Calculated properties

trigonal cesium lithium cobalt iodide Cs$_2$LiCoI$_6$ (space group P$\bar{3}$m1, No. 164) was studied in WC, where its calculated lowest direct bandgap equals 0.671 eV.

rhombohedral TiNBr (space group R$\bar{3}$m, No. 166) (under biaxial strain of -0.75% in the (0001) plane) was studied in GW (G₀W₀@HSE06), where its calculated lowest direct bandgap equals 2.478 eV.

Within SCAN, K3SbO4 (space group Imm2) is found to have a calculated lowest direct bandgap of 2.863 eV.

Within DD-r2SCANH, monoclinic Bi$_2$Si$_2$O$_7$ (space group C2/m, No. 12) (under biaxial strain of -0.5% in the (001) plane) is found to have a calculated lowest direct bandgap of 4.432 eV.

Within hybrid DFT (HSE06), Mg4Cd2STe5 (space group P3m1) is found to have a calculated lowest direct bandgap of 0.917 eV.

Within DFT (LDA), zinc blende Si$_{0.5}$Sn$_{0.5}$ (under biaxial strain of +0.75% in the (111) plane) is found to have a calculated lowest direct bandgap of 0.253 eV.

NaCl-type SrO was studied in B3PW91, where its calculated lowest direct bandgap equals 5.195 eV, its isotropic shear modulus μ (Hill approximation) equals 58.94 GPa, its Young's modulus (Voigt–Reuss–Hill average) equals 145.6 GPa, its elastic constant C$_{11}$ equals 175.8 GPa, its elastic constant C$_{44}$ equals 56.31 GPa and its aggregate shear-wave velocity V$_S$ equals 3.440 km/s. As measured, it has a smallest direct gap of 5.79 eV (NaCl structure, 2 K, at X), a shear modulus of 58.1 GPa (298 K), a Young's modulus of 142.3 GPa (300 K, Hill average of single-crystal elastic constants), a C11 of 172.6 GPa (single crystal, 200 K), a C44 of 55.6 GPa (rocksalt) and a transverse speed of sound of 3.43 km/s (rock salt, single crystal, 300 K, Hill average from single-crystal constants, ultrasonic pulse).

Within HSE06+D3, cubic CS$_2$ (space group Pa$\bar{3}$, No. 205) (under biaxial strain of +1.6% in the (001) plane) is found to have a calculated lowest direct bandgap of 4.467 eV, an energy difference ΔE with respect to the unstrained lattice of 0.087 meV atom⁻¹ and an average in-plane stress (tensile positive) of 0.064 GPa.

Within DD-RSH-CAM, C10H2F4O2S (space group P-1) (at 4 GPa) is found to have a calculated lowest direct bandgap of 5.815 eV.

cubic francium palladium fluoride Fr$_2$PdF$_6$ (space group Fm$\bar{3}$m, No. 225) was studied in hybrid DFT (HSE06), where its calculated lowest direct bandgap equals 4.764 eV and its median photon energy hν for optical transitions equals 13.02 eV.

hexagonal Pb$_3$Si$_3$N$_8$ (space group P$\bar{6}$, No. 174) was studied in r2SCAN0, where its calculated lowest direct bandgap equals 2.058 eV.

monoclinic C$_5$H$_8$N$_4$O$_4$ (space group Cc, No. 9) was studied in DSH, where its calculated lowest direct bandgap equals 7.478 eV.

Within PBE0, fergusonite YNbO4 (space group C2/c) is found to have a calculated lowest direct bandgap of 6.138 eV. As measured, it has an optical gap of 4.3 eV (luminescence excitation spectrum).

Within HSE06+D3(BJ), 4H-SnS$_2$ (space group P6$_3$mc, No. 186) is found to have a calculated lowest direct bandgap of 2.419 eV and a median photon energy hν for optical transitions of 6.621 eV. Experimentally, SnS2 (CdI2 type, P-3m1) has a smallest direct gap of 2.88 eV (single crystal, forbidden direct transitions, optical absorption).

rhombohedral copper aluminum sulfide CuAlS$_2$ (space group R$\bar{3}$m, No. 166) was studied in DFT (r2SCAN), where its calculated lowest direct bandgap equals 2.286 eV. When CuAlS2 (chalcopyrite, I-42d) is measured, the band gap is 3.5 eV (direct).

Within hybrid DFT (HSE06), trigonal barium indium gallium oxide Ba$_2$In$_3$GaO$_8$ (space group P3, No. 143) is found to have a calculated lowest direct bandgap of 3.183 eV and a directional harmonic mean hole mass ⟨1/m$_h$*⟩⁻¹ of 0.979 m_e.

Al4SnSiTe2 (space group I-4) (+2% biaxial strain in the (001) plane, other dimensions held) was studied in DFT (PBEsol), where its calculated lowest direct bandgap equals 0.919 eV.

Within B3PW91, Rb2K2CdBi2 (space group R-3m) is found to have a calculated lowest direct bandgap of 1.386 eV.

Within revTPSS, hexagonal molybdenum selenide MoSe$_2$ (space group P$\bar{6}$m2, No. 187) is found to have a calculated lowest direct bandgap of 1.565 eV. Measurements on MoSe2 (P63/mmc) find a smallest direct gap of 1.54 eV (spectroscopic ellipsometry).

Within HSE06+D3(BJ), triclinic C$_{24}$H$_{12}$Br$_6$ (space group P$\bar{1}$, No. 2) is found to have a calculated lowest direct bandgap of 1.923 eV.

Within B3LYP, tetragonal silver copper titanium sulfide Ag$_2$Cu$_2$TiS$_4$ (space group I$\bar{4}$2m, No. 121) is found to have a calculated lowest direct bandgap of 3.129 eV.

rhombohedral Ga$_7$As$_3$Sb$_4$ (space group R3, No. 146) was studied in hybrid DFT (HSE06), where its calculated lowest direct bandgap equals 0.920 eV.

Within TASK, triclinic C$_6$H$_4$F$_4$Br$_2$As$_2$ (space group P$\bar{1}$, No. 2) is found to have a calculated lowest direct bandgap of 2.983 eV.

trigonal TiPtS$_2$Se$_2$ (space group P$\bar{3}$m1, No. 164) (cell parameters taken from TiSnS$_2$Se$_2$) was studied in SCAN+rVV10, where its calculated lowest direct bandgap equals 0.316 eV.

Within r2SCAN+D3(BJ), orthorhombic AsF$_3$ (space group Ama2, No. 40) is found to have a calculated lowest direct bandgap of 6.136 eV.

Within evGW0@r2SCAN, rhombohedral SbN$_9$ (space group R$\bar{3}$, No. 148) (P = 1 GPa) is found to have a calculated lowest direct bandgap of 5.011 eV and a median photon energy hν for optical transitions of 8.106 eV.

ScBiS3 (space group R3c) (+1% biaxial strain in the (0001) plane) was studied in hybrid DFT (HSE06), where its calculated lowest direct bandgap equals 2.567 eV, its energy difference ΔE with respect to the unstrained lattice equals 1.310 meV atom⁻¹ and its average in-plane stress (tensile positive) equals 0.994 GPa.

Pb3SiO5 (space group I4/mcm) (on the lattice of Ba3SiO5) was studied in RS-DDH, where its calculated lowest direct bandgap equals 2.920 eV.

Within r2SCAN+D3(BJ), monoclinic C$_6$H$_9$NO$_4$S (space group P2$_1$/c, No. 14) is found to have a calculated lowest direct bandgap of 4.061 eV.

Within LDA (VWN), 3R-GaSe ([1$\bar{1}$00] axis strained uniaxially by +2.4%) is found to have a calculated lowest direct bandgap of 0.545 eV. When unstrained GaSe (R3m) is measured, the band gap is 2.0 eV.

Within PBE0@PBE, a 2D slab of ordered SnS$_{0.5}$Se$_{0.5}$ is found to have a calculated lowest direct bandgap of 1.889 eV.

Within HSE06+D3, CO2 (space group P42/mnm) is found to have a calculated lowest direct bandgap of 8.740 eV, an isotropic shear modulus μ (Hill approximation) of 2.69 GPa, a Young's modulus (Voigt–Reuss–Hill average) of 7.04 GPa, an elastic constant C$_{11}$ of 6.14 GPa, an elastic constant C$_{12}$ of 5.61 GPa and an elastic constant C$_{13}$ of 5.45 GPa. In the lab, CO2 (solid, Pa-3) shows a Young's modulus of 13.12 GPa (80 K).